Simulation summary

Formula	Space group	System	Method	Result	experimental value
zinc-blende CdS	F-43m	-	PBE	cell length a 5.916 Å; ρ 4.635 g/cm3; mean NN distance 2.562 Å; minimum pair distance r<sub>min</sub> around Cd sites 2.562 Å	a = 5.81 Å (cubic), density 4.82 g/cm³ (cubic)
AlBN<sub>2</sub>	Amm2, No. 38	under 2 GPa pressure	rev-vdW-DF2	cell length a 2.790 Å; cell parameter along the b axis 5.862 Å; lattice parameter c 4.987 Å; ρ 2.680 g/cm3; mean NN distance 1.535 Å; distance from nitrogen to the closest atom in its first coordination shell 1.416 Å	-
FeB-type TiSi	Pnma	-	PBEsol	cell length a 6.455 Å; cell parameter along the b axis 3.622 Å; lattice parameter c 4.963 Å; ρ 4.348 g/cm3; mean NN distance 2.468 Å; minimum pair distance r<sub>min</sub> around Ti sites 2.544 Å	a = 6.55, b = 3.64, c = 4.99 Å (published cell of synthetic TiSi, on the paper's own axes), density 4.34 g/cm³ (orthorhombic, printed as specific gravity)
ruthenium niobium nitride RuNbN<sub>2</sub>	P4/mmm, No. 123	under 3 GPa pressure	PBE	cell length a 3.096 Å; lattice parameter c 4.304 Å; ρ 8.934 g/cm3; mean NN distance 2.152 Å; distance from ruthenium to the closest atom in its first coordination shell 2.152 Å; maximum first-shell bond length around ruthenium 2.189 Å	-
Ag<sub>4</sub>TeO<sub>5</sub>	P-1, No. 2	(010) in-plane biaxial strain of +2%	PBEsol	cell length a 6.138 Å; cell parameter along the b axis 6.223 Å; lattice parameter c 8.606 Å; ρ 7.541 g/cm3; mean NN distance 2.062 Å; distance from silver to the closest atom in its first coordination shell 2.079 Å	-
Hf<sub>2</sub>Si<sub>2</sub>SO<sub>7</sub>	Cm, No. 8	-	r2SCAN	cell length a 9.237 Å; cell parameter along the b axis 6.538 Å; lattice parameter c 6.075 Å; ρ 6.396 g/cm3; mean NN distance 1.740 Å; conventional-cell β 127.9 deg	-
Fe2CoNi5	Pmmm	-	PBE	cell length a 3.522 Å; cell parameter along the b axis 3.583 Å; lattice parameter c 7.049 Å; ρ 8.666 g/cm3; mean NN distance 2.488 Å	-
Ba-Zn-Bi compound Ba<sub>2</sub>ZnBi<sub>2</sub>	Ibam, No. 72	(010) in-plane biaxial strain of -3%	PBE	cell length a 7.159 Å; cell parameter along the b axis 14.75 Å; lattice parameter c 6.979 Å; ρ 6.834 g/cm3; mean NN distance 3.066 Å; distance from zinc to the closest atom in its first coordination shell 2.861 Å	Ba2ZnBi2 (Ibam): a = 7.28, b = 14.325, c = 7.089 Å (200 K, diffraction, on the paper's own axes)